Computed values

As measured, SiC (P63mc) has a = 3.079, c = 20.147 Å (8H, 300 K). As measured, SiC (6H, 15R and 3C mixture) has a density of 3.22 g/cm³ (ceramic, hot-pressed, mixed polytypes).
Task: estimate the r2SCAN result for 8H-SiC (P63mc).
Answer: lattice parameter a 3.078 Å, c-axis length 20.13 Å, crystal density 3.224 g/cm^3, avg. NN distance rNN 1.885 Å, shortest bond length from Si to its first coordination sphere 1.884 Å and longest Si–neighbour distance in the first coordination sphere 1.893 Å

In the lab, CdF2 (Fm-3m) shows a refractive index of 1.56 (at 589 nm, 298 K). In the lab, CdF2 (fluorite, Fm-3m) shows an electronic permittivity of 2.4.
Q: What does r2SCAN give for CdF2 (No. 136)?
A: The orientationally averaged electronic relative permittivity εr,∞ is 2.421, the long-wavelength refractive index n∞ averaged over polarisation directions is 1.556 and the birefringence Δn (ne − no) is 0.040.

Task: estimate the rev-vdW-DF2 result for K6Cd3O (No. 12).
Answer: average DOS within approximately ±0.2 eV of the Fermi level 0.512 states/eV per atom

Q: What does MACE-MPA-0 (machine-learned potential) give for Ti3ReNi2 (P4/mmm) (+3% uniaxial strain along [100], other dimensions held)?
A: The lowest optical phonon frequency at Γ (imaginary shown as negative) is 67.78 cm^-1.

Task: estimate the SevenNet-0 (machine-learned potential) result for ScGaSe2O6F2 (No. 6) (remark: without LO-TO splitting).
Answer: highest phonon wavenumber at q = 0 (without LO–TO splitting) 831 cm^-1

Q: What does PBEsol give for CaAl4As4Se (R3m)?
A: The V/N is 24.6 Å³/atom.

In experiments on Ti2Cd (I4/mmm), the volume is 18.36 Å³/atom (diffraction).
Q: What does HISS give for Ti2Cd (No. 139)?
A: The V/N is 18.1 Å³/atom.

Q: What does HSE12 give for BaAu2Ga2 (No. 139)?
A: The average DOS within approximately ±0.2 eV of the Fermi level is 0.428 states/eV per atom.